DFT results

GW (G0W0@PBE) predicts that wurtzite gallium phosphide has a calculated band-gap energy of 2.04 eV. As measured, GaP (P63mc) has a band gap of 2.19 eV (nanostructure, film, 10 K, photoluminescence excitation).
PET-OMAD-S (machine-learned potential) gives Mg4ZnO5 (I4/m) (+1% biaxial strain in the (001) plane) an E(ε) − E(0) of 1.754 meV/atom and a mean in-plane stress σ∥ (positive = tensile) of 2.897 GPa.
DFT-LDA predicts that Fe3CoNi8 (P2/m, no. 10) (+1.5% biaxial strain in the (010) plane) has a maximum first-shell bond length around nickel of 2.491 Å and a perpendicular strain ε⊥ along the (010) normal of -1.751 %.
MACE-MPA-0 (machine-learned potential) predicts that Fe2CoNi (P4/mmm) has a formation energy of 0.00 eV atom⁻¹.
HSE06@PBE gives Al7P3As4 (C2, no. 5) a calculated lowest direct bandgap of 2.380 eV.
GGA-PBEsol gives an isolated sheet of Sb2STe2 (-0.75% biaxial strain in its plane) a calculated lowest direct bandgap of 0.876 eV.
MACE-MPA-0 (machine-learned potential) predicts that HfZrTi2N4 (Pmm2, no. 25) has a K0 of 252 GPa.
GFN1-xTB (tight binding) gives NbW3S8 (Pmm2, no. 25) (+2.4% biaxial strain in the (010) plane) a V/N of 17.6 Å3/atom.
HSE predicts that PbFCl (P6_3/mmc, no. 194) (+1% uniaxial strain along [0001], other dimensions held) has a calculated band-gap energy of 4.58 eV. In the lab, unstrained PbFCl (P4/nmm) shows a band gap of 5.2 eV (single crystal, reflection spectroscopy).
GGA-PBEsol predicts that Cu2ZnSnS4 (I-4) (+1% biaxial strain in the (001) plane) has a perpendicular strain ε⊥ along the (001) normal of -1.290 %.
WC gives Mg2SnSiN4 (I-4, no. 82) an orientationally averaged effective hole mass (harmonic average) of 1.075 m0.
GGA-PBE gives LiMg (P-6m2, no. 187) (-1.5% biaxial strain in the (10-10) plane) an electronic density of states near the Fermi level (within about 0.2 eV) of 0.477 states/eV per atom, a mean Fermi speed of 8.170 10⁵ m/s, an E(ε) − E(0) of 1.661 meV/atom and a mean in-plane stress σ∥ (positive = tensile) of -0.706 GPa.
r²SCAN predicts that Hf6CN5 (C2/m, no. 12) (-0.8% uniaxial strain along [100]) has an a-axis lattice constant of 13.88 Å, a cell parameter along the b axis of 3.209 Å, a cell parameter along the c axis of 6.409 Å, a density of 13.77 g/cc, a mean nearest-neighbor separation of 2.234 Å and a d_min(Hf–first shell) of 2.215 Å.
PW91 gives BaHfNCl (R3m, no. 160) (remark: doubtful: it includes the strain energy of another functional's geometry) a formation energy of -1.28 eV atom⁻¹.
GGA-PBE gives hafnium germanate (Cmmm, no. 65) an orientationally averaged effective hole mass (harmonic average) of 1.795 m0.
DFT-LDA predicts that BC8 silicon (remark: doubtful) has a lowest q = 0 optical phonon frequency ν_opt (minus sign if imaginary) of 147.5 cm^-1.